SnInI2Br [Cm] was studied in DFT (LDA) (remark: doubtful: it relaxed to a cell whose proportions differ from the given one's by over 8%), where its average volume per atom equals 35.4 Å3/atom. ordered SrAl3.5Ga0.5S7 [P1] was studied in hybrid DFT (HSE06), where its average volume per atom equals 24.5 Å3/atom. Within DFT (r2SCAN), ordered CdSe0.4Te0.6 [R3m] is found to have an average volume per atom of 32.6 Å3/atom. ordered BaSe0.25Te0.75 [Pmmm] was studied in r2SCAN0+SOC, where its average volume per atom equals 42.0 Å3/atom. Within DFT (LDA), trigonal selenium (remark: doubtful: it relaxed to a cell whose proportions differ from the given one's by over 8%) is found to have an average volume per atom of 22.8 Å3/atom. Experiment gives it a volume of 26.10 Å³/atom (diffraction). Within DFT (r2SCAN), Co2Ca2BSi [Immm] is found to have an average volume per atom of 17.7 Å3/atom. Within r2SCAN+D3(BJ), Pt2TaS3Se3 [Cm] is found to have an average volume per atom of 20.6 Å3/atom. Within DFT (r2SCAN), Al3CuAu2Y3 [P-62m] is found to have an average volume per atom of 20.2 Å3/atom. Within hybrid DFT (HSE06), CdK2Br2Cl2 [C2/m] (-1.5% isotropic strain within the (001) plane) is found to have an average volume per atom of 30.9 Å3/atom. Na2K2SiO4 [C2/m] was studied in DFT (r2SCAN), where its average volume per atom equals 13.5 Å3/atom. Within OFR2, TiMoZn4 [P4/mmm] is found to have an average volume per atom of 14.2 Å3/atom. Within DFT (r2SCAN), chalcopyrite zinc silicon arsenide [I-42d] is found to have an average volume per atom of 21.5 Å3/atom. AuMoNb2 [P4/mmm] was studied in AM05, where its average volume per atom equals 16.7 Å3/atom. Within DFT (PBEsol), NbLaBa2O6 [R-3] is found to have an average volume per atom of 15.8 Å3/atom. Measurements on NbLaBa2O6 (C2/m) find a volume of 16.10 Å³/atom (diffraction). Ga2IrRu [Fm-3m] was studied in DFT (r2SCAN), where its average volume per atom equals 13.6 Å3/atom. VTi2Si3 [Amm2] was studied in hybrid DFT (HSE06), where its average volume per atom equals 13.8 Å3/atom. Within r2SCAN+rVV10, Ag2LiSi [Fm-3m] is found to have an average volume per atom of 14.9 Å3/atom. KGeO6I [P312] was studied in OFR2, where its average volume per atom equals 14.6 Å3/atom. Within DFT (PBEsol), ordered Cs0.5Rb0.25K0.25F [P2/m] is found to have an average volume per atom of 23.3 Å3/atom. Hf3S2Se2Te2 [P3m1] was studied in rVV10, where its average volume per atom equals 26.5 Å3/atom. Within r2SCAN+D3(BJ), CuYS2 [P-421m] is found to have an average volume per atom of 20.2 Å3/atom. In experiments on CuYS2 (Pnma), the volume is 21.06 Å³/atom (diffraction). Within PBE0, In2Al3P5 [I-4m2] (at 2 GPa) is found to have an average volume per atom of 21.9 Å3/atom. RhTa [Pnma] was studied in r2SCAN+SOC, where its average volume per atom equals 15.9 Å3/atom. GeSi6C [R3m] was studied in DFT (LDA), where its average volume per atom equals 17.5 Å3/atom.